[DFT-LDA] Ge2Ni3Pt (P3m1, #156) (remark: doubtful: it includes the strain energy of another functional's geometry): ΔH_f = -0.33 eV/atom
[HSE] Al8Ir3Pt2Rh3 (Fmm2, #42), Fmm2 ordering, 71% unlike pairs (remark: doubtful: it includes the strain energy of another functional's geometry): ΔH_f = -1.20 eV/atom
[r²SCAN] AuLuTe2 (R-3m, #166): average volume per atom = 27.9 A^3/atom
[HSE] Rb2CdGeSe4 (C2): ΔH_f = -0.85 eV/atom
[rev-vdW-DF2] CdIn2S4 (R-3m, #166): orientationally averaged effective hole mass (harmonic average) = 0.782 m0; vs measured: CdIn2S4 (Fd-3m): hole mass = 0.3 m_e
[GGA-PBEsol] CrV2MoO6 (R3): ΔH_f = -2.13 eV/atom
[HSE] CaMn2O3 (Cmmm, #65): ΔH_f = -1.97 eV/atom
[AM05] FeTe6Ti3 (R-3, #148): calculated VBM–CBM gap = 0.00 eV
[r²SCAN] Na2UF8 (I4/mmm): ΔH_f = -3.35 eV/atom
[GGA-PBEsol] CsCl-type LaP: ΔH_f = -1.24 eV/atom; vs measured: LaP (NaCl type, Fm-3m): formation enthalpy = -1.57 eV/atom
[r²SCAN] NiPbTi (F-43m, #216), in the TiPtPb lattice: average nearest-neighbor distance = 2.727 angstrom, average Ni-site bond length (8 nearest neighbors) = 2.727 angstrom
[AM05] Ni2Sc (Fd-3m, #227): average volume per atom = 13.2 A^3/atom; vs measured: volume = 13.84 Å³/atom (diffraction)
[r²SCAN] CaCu2Te2 (P-3m1, #164): conduction-band effective mass = 0.42 m0
[HSE] AsB2In2N3 (Imm2, #44): calculated VBM–CBM gap = 0.70 eV
[GAM] As7In8Sb (P-4m2, #115): average volume per atom = 31.9 A^3/atom
[SOGGA11] CoF6Pt (P-31c, #163): maximum atom-resolved spin moment = 2.659 μB